Simulation summary

We ran r2SCAN+rVV10 on Ti2CS2 (I4/mmm) (+1% biaxial strain in the (001) plane, other dimensions held) (remark: doubtful) and found that its mean density of states in a window of roughly ±0.2 eV centred on E_F is 0.211 states/eV per atom.
We ran DFT-HSE06 on TlLiOS (P4/nmm) (in the unit cell of LaLiOS) and found that its calculated E_g is 0.00 eV.
When Zn2HfSnO6 (R3) is calculated with DFT-PBEsol (remark: doubtful), the m_h* (harmonic average over directions) is 4.112 m0.
When a nanosheet of ZrTiTe4 (strained +1.2% along both in-plane axes) is calculated with DFT (LDA), the E_vac − E_F is 5.14 eV.
We ran DFT-PBE on Fe6SnAs (P-6m2) (biaxially strained by -3% in the (0001) plane) and found that its mean density of states in a window of roughly ±0.2 eV centred on E_F is 0.674 states/eV per atom, its near-E_F spin polarization is -8.29 %, its largest local spin magnetic moment μ_spin is 2.366 μ_B, its strain energy is 19.80 meV atom⁻¹ and its avg. in-plane stress (+ = tension) is -8.181 GPa.
We ran DFT-PBE on Cu2PbO2 (C2/c) (remark: doubtful: it includes the strain energy of another functional's geometry) and found that its formation energy per atom is -0.65 eV atom⁻¹.
We ran LAK on NbWSSe3 (P3m1) (remark: doubtful: it includes the strain energy of another functional's geometry) and found that its formation energy per atom is -0.71 eV atom⁻¹.
When CuAu-ordered GaInSb2 is calculated with AM05, the min. optical phonon freq. at Γ (imag. as negative) is 44.67 1/cm.
When Mg2Mn2N (P4/mmm) is calculated with PET-OMat-S (machine-learned potential), the formation energy per atom is 0.00 eV atom⁻¹.
When SnS2 (stannic sulfide) (P42/mnm) is calculated with PBE+D3, the volume per atom is 23.8 Å^3/atom.
We ran DFT-PBE on W6AlSi (Pm-3) and found that its formation energy per atom is -0.06 eV atom⁻¹.
When Au10InBi (C2) (biaxially strained by -1% in the (100) plane) is calculated with PET-OMat-S (machine-learned potential), the volume per atom is 19.2 Å^3/atom.
We ran Stillinger-Weber (force field) on CdZn6Se2Te5 (R3m) and found that its bulk elastic modulus is 60 GPa.
We ran DFT-PBEsol on Ag2InSn (P4/mmm) (biaxially strained by +2% in the (001) plane) (remark: doubtful) and found that its strain energy is 5.475 meV atom⁻¹.
When MnCo2Pd5 (Pm) is calculated with PW91, the calculated E_g is 0.00 eV.
We ran DFT-PBEsol on MgZn2O3 (Cmc21) and found that its a is 3.261 Å, its length of lattice vector b is 16.83 Å, its lattice parameter c is 5.186 Å, its density ρ is 4.739 g/cm³, its mean nearest-neighbour (NN) spacing is 1.969 Å and its minimum first-shell coordination distance d_min of Zn is 1.968 Å.
We ran DFT-PBEsol on MnCoNi (I4mm) (remark: not the ground state) and found that its volume per atom is 10.9 Å^3/atom.
When Mg2SnPI3 (P4/mmm) is calculated with SevenNet-l3i5 (machine-learned potential) (remark: without LO-TO splitting), the highest optical phonon frequency at Γ is 217 1/cm.
When AgCu2Al (R3m) is calculated with MACE-MPA-0 (machine-learned potential) (remark: without LO-TO splitting), the highest optical phonon frequency at Γ is 260 1/cm.
When β-Y2Si2O7 (C2/m) (+1.6% uniaxial strain along [001]) is calculated with GW (G0W0@PBE), the calculated minimum direct energy gap is 6.915 eV.
When In4AlSb5 (R3m) is calculated with PET-OMAD-S (machine-learned potential), the elastic tensor component C44 is 18.98 GPa.
When LiSbS2 (R-3m) (on the lattice of LiSbSe2) is calculated with PET-MAD-S 1.6 (machine-learned potential), the min. optical phonon freq. at Γ (imag. as negative) is -129.3 1/cm.
When HfTiSi2 (Pmc21) (biaxially strained by +0.75% in the (001) plane) is calculated with DFT-PBE, the volume per atom is 16.3 Å^3/atom.
When Ca10As5ClBr4 (R-3m) is calculated with DFT-PBEsol, the formation energy per atom is -1.63 eV atom⁻¹.
We ran DFT-PBE on In3Ga3Al2As8 (P3m1) and found that its formation energy per atom is -0.31 eV atom⁻¹.
We ran DFT-PBE on MgCdHf2O6 (Pmn21) (remark: doubtful: it includes the strain energy of another functional's geometry) and found that its formation energy per atom is -2.85 eV atom⁻¹.
We ran DFT-PBEsol on Co2NiAl (I4/mmm) (strained +0.75% in shear between [100] and [001]) and found that its mean density of states in a window of roughly ±0.2 eV centred on E_F is 1.162 states/eV per atom, its average Fermi velocity is 2.284 10⁵ m/s, its near-E_F spin polarization is -63.84 %, its largest local spin magnetic moment μ_spin is 1.175 μ_B, its strain energy is 0.265 meV atom⁻¹ and its shearing stress is 1.030 GPa.
We ran DFT-r2SCAN on SiC (carborundum) (P63/mmc) and found that its volume per atom is 8.3 Å^3/atom. As measured, SiC (27-layer polytype, R3m) has a volume of 10.34 Å³/atom (diffraction).
We ran DFT-PBE on CrNbO4 (chromium orthoniobate) (Cmmm) (+1.5% strain applied along the [010] axis) and found that its d_max from Nb to its first coordination shell is 2.015 Å and its mean lateral strain ε_lat is -0.209 %.
When Ti2Nb2MoN5 (Cm) (biaxially strained by +2.4% in the (001) plane) is calculated with DFT-PBEsol, the calculated E_g is 0.00 eV.
When L12 FePd3 is calculated with DFT-PBEsol, the mean density of states in a window of roughly ±0.2 eV centred on E_F is 0.945 states/eV per atom, the average Fermi velocity is 2.936 10⁵ m/s, the near-E_F spin polarization is -47.71 % and the largest local spin magnetic moment μ_spin is 3.248 μ_B. Measurements on FePd3 (Pm-3m) find an ordered moment of 2.7 μB (Cu3Au type, for Fe).
When HfWN2 (P-6m2) is calculated with DFT-r2SCAN (remark: doubtful: it includes the strain energy of another functional's geometry), the formation energy per atom is -0.91 eV atom⁻¹.